DFT results

hafnium tin platinum sulfide (HfSnPtS₆) in P3m1, neutral point defect Pt_{Sn}, 36-site supercell; HSE06+D3(BJ); calculated max. energy gap near EF 1.529 eV; calculated E_LUMO − E_HOMO 1.529 eV
BaLa2S4 in I-42d, Sb substituting for S, 1 in 16; DFT (LDA); calculated max. energy gap near EF 0.798 eV; calculated E_LUMO − E_HOMO 0.000 eV
CsNaHgTe2 in I-4m2, neutral Na-on-Hg antisite, 45-atom cell; MS1; calculated max. energy gap near EF 0.768 eV; calculated E_LUMO − E_HOMO 0.000 eV
HgAg₂GeS₂Se₂ in Fmm2; DFT-HSE06; calculated max. energy gap near EF 0.797 eV; calculated E_LUMO − E_HOMO 0.797 eV
Pb7SnS6Se2 in P-1, neutral O interstitial, 32-atom cell; DFT-r2SCAN; calculated max. energy gap near EF 0.511 eV; calculated E_LUMO − E_HOMO 0.511 eV
magnesium titanium tantalum oxide (MgTiTa₂O₈) in C2, neutral point defect v_{O} (next to 2 Ta and 1 Ti), 48-site supercell; MN15 (remark: doubtful); calculated max. energy gap near EF 3.103 eV
W₂SeTe₃, point defect Sb_{Te} (site 1 of 3) in a sheet, 1 in every 18 substituted; DFT-HSE06; calculated max. energy gap near EF 1.329 eV; calculated E_LUMO − E_HOMO 0.000 eV
cadmium mercury telluride (CdHg₄Te₅) in I4̄, neutral point defect Teᵢ, 30-site supercell; DFT-r2SCAN; calculated max. energy gap near EF 0.267 eV; calculated E_LUMO − E_HOMO 0.267 eV [lab value: undoped CdHg4Te5 (alloy, F-43m): band gap 0.15 eV (295 K, standard empirical value)]